NbWReS6, freestanding sheet, isotropic in-plane strain of +2.4% / r²SCAN / ionization energy 5.75 eV
La2ScAlO6 [R-3, No. 148], (0001) plane strained biaxially by +1.6% / PBEsol / theoretical smallest direct gap 4.215 eV
Fe5CoPtNi [P4/mmm, No. 123] / PBEsol / formation energy -0.02 eV/atom
tetragonal SrTiO3 / optB88-vdW / theoretical band gap 2.02 eV; vs measured: band gap 3.26 eV (perovskite, single crystal, 3 K, optical absorption)
β-PdH, (001) plane strained biaxially by +1.6% / MACE-MPA-0 (machine-learned potential) / volume 9.0 Å³/atom; vs measured: unstrained PdH (Fm-3m): volume 8.12 Å³/atom (diffraction)
CrTi2HfN4 [P2/m, No. 10], (001) plane strained biaxially by +0.8% / LDA / net magnetic moment 0.13 μB/atom
wurtzite ZnTe, [0001] axis strained uniaxially by -3% / HSE06@PBE / theoretical band gap 1.98 eV; vs measured: ZnTe (P63mc): band gap 2.3 eV (nanostructure, micro-photoluminescence of single nanowires at room temperature)
TiRuPtSi2 [I-4m2, No. 119] / PBE / density 8.660 g/cm³ / mean distance to the nearest neighbour 2.462 Å / lattice constant a 3.945 Å / lattice constant c 9.860 Å / mean distance from the Ti site to its 16 nearest neighbours 3.085 Å
CdZnSn2O6 [R3, No. 146] / MACE-MPA-0+D3(BJ) (machine-learned potential) / shear modulus (Hill average) 43.13 GPa / Young's modulus (Hill average) 117.6 GPa / elastic constant C11 264.0 GPa / elastic constant C12 136.1 GPa / elastic constant C13 87.36 GPa / elastic constant C33 179.8 GPa
PbMgS2 [P3m1, No. 156] / PBE+U / theoretical smallest direct gap 1.773 eV
ZrTiN2 [R-3m, No. 166] / r²SCAN (remark: doubtful: it includes the strain energy of another functional's geometry) / energy relative to the C2/m structure -10.53 meV/atom
In2AsSb [P-4m2, No. 115], constrained to the In2PSb lattice / PBEsol / shear modulus (Hill average) 22.10 GPa / Young's modulus (Hill average) 59.21 GPa / elastic constant C11 96.99 GPa / elastic constant C12 36.05 GPa / elastic constant C13 51.72 GPa / elastic constant C33 81.65 GPa
Ir2AlSi2 [P-3m1, No. 164] / MACE-MPA-0 (machine-learned potential) / volume 15.1 Å³/atom
FeAuB8 [C2/m, No. 12] / PBE (remark: doubtful) / volume 8.4 Å³/atom
TaNbCo6 [P4/mmm, No. 123], +1.5% [110]/[001] shear strain / PBE / energy relative to the unstrained cell 1.423 meV/atom / shear stress 2.519 GPa
2H-WSe2 [P6_3/mmc, No. 194], +4.5% [1-100]/[0001] shear strain / PBEsol / hole mass (harmonic mean over directions) 0.829 m_e; vs measured: WSe2 (monolayer, P63/mmc): hole mass 0.45 m_e (monolayer, temperature dependence of Shubnikov-de Haas oscillation amplitude)
TiLi2Al [Fm-3m, No. 225] / PET-OMat-S (machine-learned potential) (remark: without LO-TO splitting) / highest zone-center phonon frequency 454 cm-1
Au10InBi [C2] / PET-OMat-S (machine-learned potential) / lowest optical phonon at the zone centre (negative if imaginary) 25.69 cm⁻¹
hexagonal GeSb2Te4 [R-3m, No. 166] / rev-vdW-DF2 / density 6.306 g/cm³ / mean distance to the nearest neighbour 3.008 Å / lattice constant a 4.286 Å / lattice constant c 41.04 Å / mean distance from the Ge site to its 6 nearest neighbours 2.997 Å; vs measured: density 6.467 g/cm³ (stable, layered, calculated from lattice parameters), a = 4.252, c = 41.13 Å (21-layer polytype, powder, X-ray diffraction)
Cd2Be3S4Te [R3m, No. 160] / LDA / density of states within about 0.2 eV of the Fermi level 0.105 states/eV per atom
CrNiSb [P-62m, No. 189], (0001) plane strained biaxially by +0.5% / PBEsol / volume 15.5 Å³/atom
K2PtCl6-type Rb2TiCl6 / SevenNet-0 (machine-learned potential) / volume 29.9 Å³/atom; vs measured: volume 27.13 Å³/atom (diffraction)
Y2Co17C [C2/m, No. 12] / PBE / volume 12.3 Å³/atom
defect chalcopyrite CdGa2S4 [I-4, No. 82], [100] axis strained uniaxially by +1.5% / PET-MAD-S 1.6 (machine-learned potential) / volume 22.9 Å³/atom; vs measured: unstrained CdGa2S4 (I-4): volume 22.37 Å³/atom (diffraction)